Calculated properties

Sc2NS (P63/mmc) was studied in DFT (PBEsol), where its volume equals 14 Å³ per atom. Within r2SCAN meta-GGA, V_Fe⁰ (site 1 of 5) in Fe7Co (Pmmm) (supercell size: 32 atoms) is found to have a mean outward shift of the defect site's first shell of neighbours of -0.125 Å and a largest shift of a host atom of 0.130 Å. Within DFT-LDA, a (11-20)-oriented CsICl6 surface (R-3m) (film thickness 5.0 Å) is found to have an ionization potential of 7.4 eV. Within TM, V_In⁰ (site 1 of 4) in In4GaAlSb6 (P3m1) (36-atom simulation cell, with respect to the elemental phases) (remark: doubtful: it includes the strain energy of another functional's geometry) is found to have a formation energy of 2.2 eV. Within r²SCAN+D3(BJ), Ir substituting for Te in hexagonal GaTe (P63/mmc) (1 in 16) is found to have a lattice constant a of 4.059 Å, a lattice constant c of 16.29 Å, a mean distance from the doped site to its 3 nearest neighbours of 2.379 Å and a change in volume per atom of -4.669 %. Ta8Al (I4/mmm) was studied in v2-sregTM, where its density of states within about 0.4 eV of the Fermi level equals 0.991 states/eV per atom. In experiments on bulk AgF2 (alpha-AgF2, Pbca), the band gap is 2.2 eV (ceramic, spectroscopic ellipsometry). a (010)-oriented AgF2 surface (Pbcn) (film thickness 5.3 Å) was studied in HISS+SOC, where its computed smallest direct gap equals 0.570 eV. Within r2SCAN meta-GGA, a neutral Ge vacancy in YbMgGe (Pnma) (24-atom cell, from the pure elements) (remark: doubtful) is found to have a formation energy of 3.0 eV. Within HISS+SOC, a (110) film of InGaAs2 (about 8 Å thick, with Sb for the outermost As) is found to have a computed band gap of 1.2 eV. A neutral Se vacancy (4-fold site) in a sheet of ScSe2 (36-atom cell) was studied in HSE06 hybrid DFT, where its ionization potential equals 6.5 eV. Ni5PdSi3 (Amm2) was studied in DFT (PBEsol), where its density of states within about 0.4 eV of the Fermi level equals 0.379 states/eV per atom and its highest zone-centre vibration of the computed cell equals 421.9 cm⁻¹. Within DFT (PBEsol), SrCaAuN (Cmcm) is found to have a computed band gap of 0.0 eV. Within rVV10, V_Se⁰ (site 2 of 7) in HfZr4Se7Te3 (P3m1) (45-atom simulation cell, with respect to the elemental phases) is found to have a formation energy of 3.5 eV. Mg2Y3Sc (P4/mmm) was studied in r²SCAN+rVV10, where its density of states within about 0.4 eV of the Fermi level equals 1.247 states/eV per atom. Within vdW-DF-C09, a (010)-oriented W4Mo4Cr surface (Fmmm) (film thickness 18.7 Å) (remark: doubtful: it includes the strain energy of another functional's geometry) is found to have a surface energy of 3.9 J/m². Lu3Sb3TeO12 (P1) was studied in rev-vdW-DF2, where its mean electron effective mass equals 1.30 electron masses. Hf_Zr in YZr2Zn9 (C2/m) (substitution level 1/6) was studied in DFT (PBEsol), where its density of states within about 0.4 eV of the Fermi level equals 0.665 states/eV per atom. Within DFT (PBEsol), Au_Zn⁰ in Sr2Au3ZnGa4 (P-4m2) (supercell size: 40 atoms) is found to have a density of states within about 0.4 eV of the Fermi level of 0.450 states/eV per atom. Within HISS, Ta3Se12I (P4/mnc) is found to have a volume of 28 Å³ per atom. A (100)-cut slab of VWRu (roughly 8 Å in thickness, outermost Ru sites occupied by Ni) was studied in DFT (PBEsol), where its computed band gap equals 0.0 eV. In_Ga (next to 6 Ga, 6 Pd and 1 Pt) in PtPd3Ga4 (R3) (substitution level 1/16) was studied in DFT (PBEsol), where its substitution energy equals 0.6 eV. Rb10CuAuO4Te2 (I4/mmm) was studied in MACE-MPA-0 (machine-learned potential), where its bulk modulus equals 20 GPa. A nanosheet of TlAu3O6 (C2/m) (1L nanosheet) was studied in HSE06+D3, where its cleavage energy equals 0.5 J/m². Within DFT (PBEsol), V_As⁰ (site 4 of 4) in Al7P3As4 (R3m) (42-atom simulation cell, with respect to the elemental phases) is found to have a formation energy of 3.7 eV. Sn3TeSeS2 (P-1) was studied in r2SCAN meta-GGA (remark: doubtful: it includes the strain energy of another functional's geometry), where its energy of mixing from Sn3Te2S2 and Sn3Se2S2 in the C2/m structure equals 6.936 meV/atom. Within DFT (PBEsol), a (0001)-oriented Fe3Ir surface (R-3m) (film thickness 5.1 Å) is found to have a work function of 4.5 eV. Within OFR2, Ta4Nb3 (R-3m) is found to have a density of states within about 0.4 eV of the Fermi level of 1.369 states/eV per atom. V_Se⁰ (site 1 of 2) in Pb7Se4Te3 (Immm) (supercell size: 28 atoms) was studied in HSE06 hybrid DFT, where its computed widest gap near the Fermi level equals 0.211 eV and its computed gap between filled and empty levels equals 0.101 eV. Within optB86b-vdW, a (101)-oriented Mg3Ge2 surface (P43212) (film thickness 9.9 Å) is found to have a work function of 4.0 eV. The (0001) surface of hexagonal K3Bi (P63/mmc) (10.9 Å film) was studied in r2SCAN meta-GGA, where its surface energy equals 0.2 J/m². Within HSE06 hybrid DFT, a (11-20)-oriented BaHfAs2 surface (P63/mmc) (film thickness 4.0 Å) is found to have a computed band gap of 1.6 eV. K2Cd2F2BrCl3 (Pm) was studied in PBEsol+D3, where its mean electron effective mass equals 0.48 electron masses.